Calculated properties

* potassium chloride, (001) surface, t_film = 9.3 Å: PBE0@PBE computed band gap 6.98 eV; vs measured: bulk KCl (NaCl structure, Fm-3m): band gap = 8.5 eV (approximate value)
* CdZnS2 [P3m1], V_{Cd}^{0} defect (site 3 of 4), vs. pure elements, 48 atoms/cell: DFT-PBE energy of formation 3.67 eV
* CdZnO2 [P3m1]: DFT-HSE06 computed E_g (direct) 1.432 eV
* In2TeSe [P4/mmm]: PW91 D(E) averaged from about 0.2 eV below to about 0.2 eV above E_F 0.451 states/eV per atom, ⟨v_F⟩ 8.257 10⁵ m/s
* calcium fluoride [Pmc2_1]: PET-MAD-S 1.6 (machine-learned potential) V/N 14.1 Å^3/atom; vs measured: CaF2 (Fm-3m): volume = 13.59 Å³/atom (diffraction)
* Pb2SiGeO8 [Pm]: MACE-MPA-0 (machine-learned potential) speed of sound (shear waves, polycrystal) 3.130 km s⁻¹, θ_D from the mean sound velocity 458.4 K
* SiSn [F-43m], (110) surface, 4.3 Å film, hydrogen-capped: SevenNet-l3i5 (machine-learned potential) surface energy γ relative to the bulk crystal and gas-phase H2 0.490 J/m^2
* Ge3C [P3m1]: PBE+D3(BJ) (remark: doubtful: it includes the strain energy of another functional's geometry) formation energy per atom 0.56 eV/atom
* BaIn2SiGe [I4mm], (100) surface, t_film = 6.9 Å: DFT-PBEsol surface formation energy 0.54 J/m^2
* Li3AlGa2S3Se3 [Cm], V_{Li}^{0} defect (site 2 of 2), vs. pure elements, 36 atoms/cell: rVV10 energy of formation 2.47 eV
* NbMo, (010)-oriented film, film thickness ~9 Å, {110}-oriented with respect to the parent cubic axes: DFT-PBE lattice parameter a 3.233 Å, unit-cell edge length b 4.527 Å, average nearest-neighbor distance ⟨d_NN⟩ 2.732 Å, thickness between the outermost atoms 6.919 Å
* orthorhombic germanium monosulfide, nanosheet, 2-layer: HSE06@PBE computed band gap 2.07 eV; vs measured: GeS (Pnma): band gap = 1.6 eV (nanostructure, 60 layers, absorption edge)